Computed values

At the MS-B86bl level, HfTiN(001) [#12] (19.4 Å film) (remark: doubtful: it includes the strain energy of another functional's geometry) shows a surface formation energy of 1.81 J m⁻².
According to vdW-DF2, L12 Pt3Pb [Pm-3m] has a V/N of 19.8 Å³/atom. In the lab, Pt3Pb (Pm-3m) shows a volume of 16.71 Å³/atom (diffraction).
At the LDA level, gallium-site silicon (Si_Ga) (site 3 of 4) in Ga4AlPSb4 [#160] (1 in 12) (remark: doubtful: it includes the strain energy of another functional's geometry) shows a substitutional energy of 1.19 eV.
At the HSE06 level, Rh5Si2Ge [#55] shows a near-Fermi-level density of states (DOS, window half-width ≈ 0.4 eV) of 0.350 states/eV per atom and a mixing energy relative to Rh5Si3 and Rh5Ge3 in the Pbam structure of 23.45 meV/atom.
At the HSE06 level, SrZn(001) [#62] (9.3 Å film) shows a near-Fermi-level density of states (DOS, window half-width ≈ 0.2 eV) of 0.695 states/eV per atom.
At the r2SCAN level, HfIrGe [#62] shows a near-Fermi-level density of states (DOS, window half-width ≈ 0.4 eV) of 0.507 states/eV per atom.
According to r2SCAN, a neutral vacant rhodium site (Vac_Rh) in Y3Rh2AuIn3 [#157] (27-atom cell, from the pure elements) has an E_form of 1.67 eV.
According to PBEsol, carbon-site boron (B_C) in antiperovskite Co3SnC (1 in 7) has a lattice parameter a of 3.794 angstrom, an average bond length at the dopant site (6 nearest neighbors) of 1.948 angstrom and a volume change per atom of 0.204 %.
At the LDA level, Nb3W(0001) [#166] (4.6 Å film) shows a near-Fermi-level density of states (DOS, window half-width ≈ 0.2 eV) of 1.071 states/eV per atom.
According to vdW-DF-cx, the (100) surface of D022 VPt3 [I4/mmm] (7.7 Å film) has a near-Fermi-level density of states (DOS, window half-width ≈ 0.2 eV) of 1.095 states/eV per atom, a spin polarization near the Fermi level of 17.23 % and a largest local spin magnetic moment μ_spin of 1.125 Bohr magnetons.
According to HSE06, Y2Ta2C3(001) [#12] (10.9 Å film) has an E_vac − EF of 3.91 eV.
According to HSE03, a neutral silver-on-palladium antisite defect (Ag_Pd) in SrPdAg4 [#187] (36-atom cell) has a near-Fermi-level density of states (DOS, window half-width ≈ 0.4 eV) of 0.289 states/eV per atom.